DFT results

antiperovskite Ca$_{3}$NSb, sulfur at the antimony position (S$_{\mathrm{Sb}}$), 1 in 7
functional: PBEsol
calculated max. energy gap near E$_{F}$: 0.477 eV
calculated gap between the highest occupied and lowest unoccupied levels: 0.000 eV

MoCaBa$_{2}$O$_{6}$ (I4/m, tetragonal), neutral molybdenum vacancy (V$_{\mathrm{Mo}}$), 40-atom cell
functional: B3LYP
remark: doubtful
calculated max. energy gap near E$_{F}$: 1.785 eV

AlScYN$_{3}$ (P1, triclinic), zirconium at the scandium position (Zr$_{\mathrm{Sc}}$) (site 2 of 2), 1 in 4
functional: PBEsol
remark: doubtful: it relaxed to a cell whose proportions differ from the given one's by over 8%
calculated max. energy gap near E$_{F}$: 0.220 eV
calculated gap between the highest occupied and lowest unoccupied levels: 0.000 eV

GeSi$_{9}$ (R3m, rhombohedral)
functional: GFN1-xTB (tight binding)
calculated max. energy gap near E$_{F}$: 0.512 eV
calculated gap between the highest occupied and lowest unoccupied levels: 0.512 eV

NbTaLi$_{2}$O$_{6}$ (R3, rhombohedral), neutral niobium-on-tantalum antisite (Nb$_{\mathrm{Ta}}$), 40-atom cell
functional: HSE06@PBE
calculated max. energy gap near E$_{F}$: 5.968 eV
calculated gap between the highest occupied and lowest unoccupied levels: 5.968 eV

Zn$_{2}$MgO$_{3}$ (P1, triclinic)
functional: HSE06@PBE
calculated max. energy gap near E$_{F}$: 3.167 eV
calculated gap between the highest occupied and lowest unoccupied levels: 3.167 eV
expt.: Zn2MgO3 (alloy, P63mc): band gap 3.99 eV (film, optical transmission)

Al$_{2}$LuScO$_{6}$ (P$\bar{3}$m1, trigonal)
functional: r2SCAN+rVV10
calculated max. energy gap near E$_{F}$: 4.613 eV
calculated gap between the highest occupied and lowest unoccupied levels: 4.613 eV

Sn$_{3}$S$_{4}$Se$_{2}$ (P$\bar{3}$m1, trigonal)
functional: PBE+D3(BJ)
calculated max. energy gap near E$_{F}$: 0.501 eV
calculated gap between the highest occupied and lowest unoccupied levels: 0.501 eV

InGaZnO$_{4}$ (indium gallium zinc oxide) (R3m, rhombohedral)
functional: HSE06@PBE
calculated max. energy gap near E$_{F}$: 2.872 eV
calculated gap between the highest occupied and lowest unoccupied levels: 2.872 eV
expt.: InGaZnO4 (R-3m): band gap 3.27 eV (powder, optical gap)

Ga$_{2}$InScO$_{6}$ (P$\bar{3}$m1, trigonal), phosphorus at the oxygen position (P$_{\mathrm{O}}$) (next to 1 Ga and 3 Sc), 1 in 18
functional: HSE06
calculated max. energy gap near E$_{F}$: 0.862 eV
calculated gap between the highest occupied and lowest unoccupied levels: 0.000 eV
total magnetization of the cell: 1 Bohr magnetons
max. atomic spin moment m$_{s}$: 0.354 Bohr magnetons

scheelite SrWO4 (I41/a), Ta substituting for W, 1 in 4
functional: HSEsol
calculated max. energy gap near E$_{F}$: 4.867 eV
calculated gap between the highest occupied and lowest unoccupied levels: 0.327 eV
total magnetization of the cell: 1 Bohr magnetons
max. atomic spin moment m$_{s}$: 0.336 Bohr magnetons

InZn$_{15}$S$_{16}$ (P3m1, trigonal)
functional: HSE06
calculated max. energy gap near E$_{F}$: 2.433 eV
calculated gap between the highest occupied and lowest unoccupied levels: 0.000 eV

Ga2AlAs3 (Pm), neutral Ga-on-Al antisite (site 2 of 2), 24-atom cell
functional: LDA
calculated max. energy gap near E$_{F}$: 0.276 eV
calculated gap between the highest occupied and lowest unoccupied levels: 0.276 eV

Ge5SiN8 (I-4)
functional: HSE06
calculated max. energy gap near E$_{F}$: 3.838 eV
calculated gap between the highest occupied and lowest unoccupied levels: 3.838 eV

Cd$_{6}$SSe$_{5}$ (Cm, monoclinic), neutral cadmium vacancy (V$_{\mathrm{Cd}}$) (site 5 of 6), 24-atom cell
functional: r2SCAN+D3(BJ)
remark: doubtful: the moment doesn't fit the electron count, so bands are partly filled on this k-mesh
calculated max. energy gap near E$_{F}$: 1.056 eV
calculated gap between the highest occupied and lowest unoccupied levels: 0.000 eV

Ge$_{3}$Si$_{3}$N$_{8}$ (Pm, monoclinic), neutral germanium vacancy (V$_{\mathrm{Ge}}$) (site 2 of 3), 42-atom cell
functional: r²SCAN
calculated max. energy gap near E$_{F}$: 2.357 eV
calculated gap between the highest occupied and lowest unoccupied levels: 0.099 eV